Simulation summary

| formula | space group | system | theory | remark | result | expt. |
|---|---|---|---|---|---|---|
| BiTe | #225 | - | AM05 | - | D(E) averaged from about 0.2 eV below to about 0.2 eV above EF 0.784 states/eV per atom | - |
| SnS | #186 | - | DFT (LDA) | - | D(E) averaged from about 0.2 eV below to about 0.2 eV above EF 0.114 states/eV per atom | - |
| Fe3Cu5 | Pmm2 | - | DFT (PBE) | - | D(E) averaged from about 0.2 eV below to about 0.2 eV above EF 0.656 states/eV per atom; near-EF spin polarization -49.70 %; largest local spin magnetic moment μ_spin 2.602 μB | - |
| AgF2 | P21/c | - | PBE+D3(BJ) | - | D(E) averaged from about 0.2 eV below to about 0.2 eV above EF 0.517 states/eV per atom | - |
| Al2Ca | #191 | started as P6/mmm | DFT (PBE) | - | D(E) averaged from about 0.2 eV below to about 0.2 eV above EF 0.458 states/eV per atom; mean magnitude of the group velocity on the Fermi surface 7.323 10⁵ m/s; Voigt–Reuss–Hill shear modulus 37.68 GPa; VRH Young's modulus 88.77 GPa; single-crystal elastic constant C11 131.3 GPa; single-crystal elastic constant C12 26.67 GPa | Al2Ca (Fd-3m): Young's modulus 85.5 GPa (nanoindentation) |
| NiCaGeH | #129 | +1% biaxial strain in the (100) plane | DFT (PBEsol) | - | D(E) averaged from about 0.2 eV below to about 0.2 eV above EF 0.352 states/eV per atom; strain energy per atom 0.994 meV atom⁻¹; mean in-plane stress (negative in compression) 1.208 GPa | - |
| FeBrCl | - | two-dimensional crystal, on the lattice of CuBrCl | DFT (PBEsol) | - | D(E) averaged from about 0.2 eV below to about 0.2 eV above EF 1.085 states/eV per atom; near-EF spin polarization -100 %; largest local spin magnetic moment μ_spin 3.416 μB | - |
| Fe3In2 | R-3m | - | DFT (PBE) | - | D(E) averaged from about 0.2 eV below to about 0.2 eV above EF 0.831 states/eV per atom; near-EF spin polarization -46.07 %; largest local spin magnetic moment μ_spin 2.055 μB | - |
| AgCa | #63 | - | DFT (LDA) | - | D(E) averaged from about 0.2 eV below to about 0.2 eV above EF 0.585 states/eV per atom; mean magnitude of the group velocity on the Fermi surface 5.544 10⁵ m/s | - |
| InCaGe | #189 | on the lattice of CaCdGe | DFT (PBEsol) | doubtful | D(E) averaged from about 0.2 eV below to about 0.2 eV above EF 0.320 states/eV per atom | - |
| V2CN | P-3m1 | -2% uniaxial strain along [0001] | DFT (PBEsol) | - | D(E) averaged from about 0.2 eV below to about 0.2 eV above EF 0.776 states/eV per atom; near-EF spin polarization -6.69 %; largest local spin magnetic moment μ_spin 0.430 μB; strain energy per atom 7.349 meV atom⁻¹; uniaxial stress (tension positive) -13.28 GPa | - |
| NiPdCo6 | #6 | - | LAK | - | D(E) averaged from about 0.2 eV below to about 0.2 eV above EF 0.735 states/eV per atom; near-EF spin polarization -65.32 %; largest local spin magnetic moment μ_spin 2.070 μB | - |